At the r²SCAN+U level, RbFe2SbO5 (P2/c) shows a formation enthalpy of -1.6 eV atom⁻¹.
According to r2SCAN, KBi2 (Fd-3m) has a net magnetic moment μ of 0.0 μB per atom.
At the r2SCAN level, technetium mononitride (Imm2) shows a net magnetic moment μ of 0.0 μB per atom.
At the r²SCAN+rVV10 level, Fr4TlIBr4 (P4mm) shows a formation enthalpy of -1.7 eV atom⁻¹.
According to r²SCAN+rVV10, Ga3O4F (P-3) has a G of 55.2 GPa and a Young's modulus (Y) of 144 GPa.
At the HSE06 level, strontium metavanadate (C2/m) shows a calculated smallest direct band-gap energy Eg,dir of 4.49 eV.
According to r2SCAN, Ti6Nb2Se (P-62m) has a mean atomic volume of 17 Å³/atom.
At the r²SCAN+U level, Rb2Os2Mo6O27 (R-3) shows a ρ of 3.70 g/cm^3 and a formation energy ΔEcp relative to the most competing phases of 19 meV per atom.
According to r²SCAN+rVV10, AgHgMnCl5 (Cc) has a formation enthalpy of -1.1 eV atom⁻¹.
At the PBE level, V11Ga5 (I422) shows an incompressibility of 160 GPa.
At the r2SCAN level, Gd2Th3C (R-3m) shows a ρ of 9.69 g/cm^3, a formation energy ΔEcp relative to the most competing phases of 66 meV per atom, an atomization energy per atom of 5.68 eV atom⁻¹ and a Fermi-level density of states of 1.15 per eV per atom.
At the r²SCAN+rVV10 level, K2TiBrCl5 (I4mm) shows a net magnetic moment μ of 0.0 μB per atom.
According to r2SCAN, YAuGe (P6_3mc) has a ρ of 9.48 g/cm^3, a formation energy ΔEcp relative to the most competing phases of -101 meV per atom, an atomization energy per atom of 4.73 eV atom⁻¹ and a Fermi-level density of states of 0.13 per eV per atom.
According to r2SCAN, La3Re2N7 (I4/mmm) has a ρ of 9.25 g/cm^3, a formation energy ΔEcp relative to the most competing phases of 10 meV per atom, an atomization energy per atom of 6.11 eV atom⁻¹ and a Fermi-level density of states of 0.16 per eV per atom.
At the r2SCAN level, DyMoO4Cl (C2/m) shows a formation enthalpy of -2.8 eV atom⁻¹.
According to HSE06, lithium fluoroborate (I-4) has a mean atomic volume of 16 Å³/atom. In the lab, LiBF4 (P3121) shows a volume of 12.67 Å³/atom (200 K, diffraction).
At the r2SCAN level, Mn2Sn3 (C2/m) shows a ρ of 7.07 g/cm^3, a formation energy ΔEcp relative to the most competing phases of 84 meV per atom, an atomization energy per atom of 3.21 eV atom⁻¹ and a Fermi-level density of states of 0.43 per eV per atom.
According to HSE06, PbHoF5 (C2/c) (remark: 4f moments left out) has a net magnetic moment μ of 0.0 μB per atom.
According to r2SCAN, Y2Mn2O5N (Pmn2_1) has a ρ of 5.85 g/cm^3, a formation energy ΔEcp relative to the most competing phases of 88 meV per atom, an atomization energy per atom of 6.03 eV atom⁻¹ and a Fermi-level density of states of 0.09 per eV per atom.
According to r2SCAN, GdPd3Te4 (Pm-3n) has a formation enthalpy of -0.7 eV atom⁻¹.
At the PBE level, CuPtO3 (Cmmm) shows a maximum on-site magnetic moment of 0.39 μ_B, a saturation magnetic polarisation Js of 0.00 T, a magnitude of the spin polarisation P at the Fermi energy of 0.0 % and a magnetic energy difference ΔE = E_other − EFM (lowest-energy other order) of -8 meV per magnetic atom.
At the r2SCAN level, TlRu(SO4)2 (R-3) shows a mean atomic volume of 14 Å³/atom.
At the r2SCAN level, BaAl2 (Fd-3m) shows a mean atomic volume of 26 Å³/atom.
At the r²SCAN+rVV10 level, CsBr2F (P2_1/m) shows a G of 4 GPa and a Young's modulus (Y) of 10.9 GPa.